Simulation summary

compound; space group; case; experiment; method; result
CsRbS; F-43m; -; -; r2SCAN meta-GGA; E_f -1.21 eV atom⁻¹
trigonal O4 Tl2 W1; P-3m1, #164; -; -; r²SCAN+rVV10; "hole effective mass in the heaviest direction 3.31 m_e; splitting between the top two valence bands at the VBM 0.98 eV; minimum energy separation to the next conduction band for states near the CBM 0.28 eV; minimum energy spacing between the highest and second-highest valence bands near the band edge 0.46 eV"
trigonal Cd1 Mo2 Ti3; P-3m1, #164; -; -; r2SCAN meta-GGA; E_f -0.03 eV atom⁻¹
γ-GeSe; -; -; GeSe (P63mc): optical gap 0.5 eV (nanostructure, doped, 295 K, synchrotron FTIR absorbance); HSE06 hybrid DFT; calculated E_gap 0.27 eV
LiFe2P2; I4/mmm; -; -; r2SCAN meta-GGA; "ρ_calc 4.76 g/cm3; energy above the lowest-energy combination of other phases 66 meV atom⁻¹; cohesive energy 4.01 eV atom⁻¹; N(E_F) 0.33 per eV per atom"
PtTe2; P-3m1; -; plasma energy 3.43 eV (in the basal plane, 10 K, Drude-Lorentz fit to infrared conductivity); r2SCAN meta-GGA; "ħω_p (r²SCAN) 3.55 eV; r2SCAN square-wire resistivity ρ (w = 8 nm, T = 300 K) 63.1 μΩ-cm; ρ_ph(77 K) from Ziman's formula with r2SCAN 6.42 μΩ-cm; temperature coefficient of resistivity (TCR) due to electron-phonon scattering at 300 K, calculated with r2SCAN 0.35 % per K; τ_Drude (300 K, r2SCAN) 11.6 fs; electrical resistivity anisotropy ratio (max/min) 1.02"
monoclinic C1 Cl2 N2 Sr2; C2/m, #12; -; volume 20.98 Å³/atom (diffraction); r2SCAN meta-GGA; average volume per atom 21.2 Å^3/atom
monoclinic Mg2 Ra1 S4 Sr1; Cm, #8; -; -; r2SCAN meta-GGA; high-frequency dielectric constant ε_∞ 4.35
hexagonal Au1 Li2 P1; P63/mmc, #194; -; -; r2SCAN meta-GGA; average volume per atom 15.3 Å^3/atom
tetragonal Ge2 La1 Os2; I4/mmm, #139; element: La; -; r²SCAN+rVV10 with spin-orbit coupling; "electric field gradient V_zz at the La site -19.13 10²¹ V/m²; La quadrupolar asymmetry parameter η_Q 0.00; C_Q(¹³⁹La) 95.28 MHz; frequency of the ¹³⁹La ±5/2 ↔ ±7/2 NQR transition 20.42 MHz"
orthorhombic As4 Ba1 K1 Ru4; Cmmm, #65; -; -; r2SCAN meta-GGA; average volume per atom 21.5 Å^3/atom
monoclinic Ba1 La1 O9 Rb1 Ti3; Cm, #8; -; -; at 0 K, r²SCAN; "largest clamped electro-optic coefficient 43.02 pm/V; maximum clamped n³r/ε (ε along the applied field) 8.14 pm/V; clamped (n³r)_max 534.1 pm/V"
C14 YRu2; -; wavelength: 250, thickness: 10; -; DFT (PBE); "chroma C* 2; solar absorptivity of a planar surface 34 %; daylight transmittance at a film thickness of 10 nm 15 %; spectral width of the hyperbolic region 0.00 eV; reflectance contrast between polarisations at 250 nm 0 points"
hexagonal As4 Rh6 Sr1; P-6m2, #187; -; -; r2SCAN meta-GGA; "ρ_calc 9.57 g/cm3; energy above the lowest-energy combination of other phases 15 meV atom⁻¹; cohesive energy 4.85 eV atom⁻¹; N(E_F) 0.48 per eV per atom"
tetragonal Ga2 Lu1 Pt2; I4/mmm, #139; -; -; PET-MAD, harmonic, on a structure that the potential relaxed and DFT didn't; "wavenumber of the lowest-lying q = 0 optical phonon computed with an ML potential (negative for an unstable mode) 84 cm^-1; highest Γ-point phonon frequency without LO-TO splitting (machine-learning potential) 214 cm^-1; lowest vibrational wavenumber among modes that double the unit cell (machine-learned force field, negative when imaginary) 21 cm^-1; imaginary soft-mode frequency from an ML potential (most negative value, 0 if none) 0 cm^-1; highest phonon frequency from a machine-learned interatomic potential 242 cm^-1; average vibrational frequency calculated with a machine-learned force field 119 cm^-1"
PdGe2; Pa-3; -; -; r2SCAN meta-GGA; "ρ_calc 7.48 g/cm3; energy above the lowest-energy combination of other phases 241 meV atom⁻¹; cohesive energy 3.99 eV atom⁻¹; N(E_F) 0.47 per eV per atom"
trigonal Bi1 Pd2 Te3; P3m1, #156; -; -; r²SCAN+rVV10; E_f -0.33 eV atom⁻¹
orthorhombic Au1 Bi1 Cs2; Cmcm, #63; temperature: 600, carriers: electrons, doping: 19; -; AMSET in r²SCAN with spin-orbit coupling; thermoelectric power from AMSET for 10¹⁹ electrons/cm³ at 600 K -430 μV/K
Ba3La8CdSe16; P-4; -; -; r²SCAN+rVV10; magnetic moment per atom 0.00 μB/atom
orthorhombic Ag1 Na1 Se4 W1; I222, #23; -; -; HSE06 hybrid DFT; calculated smallest valence-to-conduction band separation at the same k-point 1.66 eV
hexagonal C1 Hf2 Se1; P63/mmc, #194; -; -; r2SCAN meta-GGA; calculated E_gap 0.00 eV
monoclinic Bi2 Cl1 F5; Cm, #8; -; -; optB86b-vdW; average volume per atom 16.7 Å^3/atom
trigonal Ag2 Se2 Sr1; P-3m1, #164; -; -; r²SCAN+rVV10; "ρ_calc 6.29 g/cm3; energy above the lowest-energy combination of other phases 12 meV atom⁻¹; cohesive energy 3.75 eV atom⁻¹"
rhombohedral Ag1 Bi1 Na2; R3m, #160; -; -; r2SCAN meta-GGA; E_f -0.31 eV atom⁻¹